First-principles data

Cd2Al3InSe8 (No. 5) by PET-MAD-S 1.6 (machine-learned potential) → G_VRH 20.15 GPa, modulus of elasticity (Hill average) 50.96 GPa
zinc-blende TiN by DFT (PBE) → mean density of states in a window of roughly ±0.2 eV centred on E_F 0.429 states/eV per atom, avg. Fermi velocity v_F 5.079 10⁵ m/s
FeTi2S4 (C2/m) by DFT (PBEsol) → minimum first-shell distance around S 2.251 angstrom, distance from S to its farthest first-shell neighbor 2.462 angstrom
Co3Cu4 (R-3m), +2% biaxial strain in the (0001) plane by DFT (PBEsol) → mean density of states in a window of roughly ±0.2 eV centred on E_F 0.966 states/eV per atom, spin polarization near the Fermi level -64.62 %, maximum local spin moment 1.605 μ_B, strain-induced change in total energy 10.17 meV atom⁻¹, mean in-plane stress (negative in compression) 7.528 GPa
Mg2SnBr6, atomically thin sheet, biaxial in-plane strain ε = +1.6% by r2SCAN+rVV10 → valence band maximum below the vacuum level 6.54 eV
BiTeCl (No. 186), +0.8% (0001) biaxial strain by GW (G0W0 from LDA) → calculated min. direct gap 1.682 eV [experiment: unstrained BiTeCl (polar hexagonal layered, P63mc): band gap 0.7 eV (optical spectroscopy)]
Ta3NbS7Se (No. 156), -1.5% (0001) biaxial strain by r2SCAN+SOC → calculated bandgap 0.00 eV
Hf4ZrNbN6 (No. 156), +1.5% (0001) biaxial strain by SCAN → mean density of states in a window of roughly ±0.4 eV centred on E_F 0.312 states/eV per atom
ordered Sn0.1Si0.9 (No. 160), applied [11-20]–[0001] shear of +1.5% by PET-MAD-S 1.6 (machine-learned potential) → strain-induced change in total energy 0.710 meV atom⁻¹, shear stress component 0.658 GPa
ordered Ga0.25Al0.75N (No. 156) by GW (G0W0 from PBEsol) → calculated bandgap 4.84 eV [experiment: Ga0.25Al0.75N (alloy, wurtzite, P63mc): band gap 5.25 eV (film, 300 K, deep-UV photoluminescence)]
PbCdSn2S4 (No. 12), (100) plane strained biaxially by -2.25%, remaining dimensions unchanged by DFT-LDA → strain-induced change in total energy 11.10 meV atom⁻¹, mean in-plane stress (negative in compression) -3.686 GPa
Ta2NbN3 (No. 155), (10-10) plane strained biaxially by +1.6%, remaining dimensions unchanged by DFT-LDA (remark: without LO-TO splitting) → top zone-centre optical mode 567 1/cm
CoNi3 (No. 65), +2% (001) biaxial strain by DFT (PBEsol) → distance from Co to its farthest first-shell neighbor 2.496 angstrom, strain perpendicular to the (001) plane -1.158 %
AgCuS (Cmcm), -3.6% biaxial strain in the (010) plane, other dimensions held by DFT-LDA (remark: doubtful: it relaxed to a cell whose proportions differ from the given one's by over 8%) → min. optical phonon freq. at Γ (imag. as negative) 36.95 1/cm
TaMoN2 (No. 164), +1.6% (10-10) biaxial strain by DFT (PBEsol) → lattice constant c 5.823 angstrom, mass density 12.19 g/cm3, mean nearest-neighbor separation 2.195 angstrom, minimum first-shell distance around Ta 2.211 angstrom, distance from Ta to its farthest first-shell neighbor 2.218 angstrom, strain perpendicular to the (10-10) plane -1.129 %
orthorhombic PtSi, +2% [100] uniaxial strain by DFT (PBEsol) → distance from Pt to its farthest first-shell neighbor 2.928 angstrom, mean transverse normal strain -0.624 %
KNaHI (P4mm) by DFT (PBE) → heat of formation -0.77 eV/atom
Ta2O5 (No. 59), +2.25% (001) biaxial strain by vdW-DF → average electron effective mass 0.43 m₀
Ba5Cl2Br8 (P4/n) by DFT (PBE) → cell volume per atom 37.5 Å³ per atom
Ag2CO3 (P21/m), -2.4% uniaxial strain along [010], other dimensions held by DFT (PBEsol) → average electron effective mass 0.84 m₀
FePtNi6 (No. 123) by DFT (PBE) → net spin moment 0.84 μ_B/atom
Sn3MgO4, sheet, -0.75% biaxial strain in its plane by HSE06 hybrid DFT (remark: doubtful) → electron affinity 1.78 eV
wurtzite CdTe (No. 186), Cmc2₁ starting structure by r2SCAN meta-GGA → mass density 5.647 g/cm3, mean nearest-neighbor separation 2.839 angstrom, unit-cell parameter a 4.632 angstrom, lattice constant c 7.597 angstrom, smallest separation between any cadmium atom and another atom 2.839 angstrom [experiment: density 5.9 g/cm³ (wurtzite, 300 K), a = 4.57, c = 7.47 Å]
Mn2AlB2 MAB phase by r2SCAN meta-GGA → net spin moment 0.73 μ_B/atom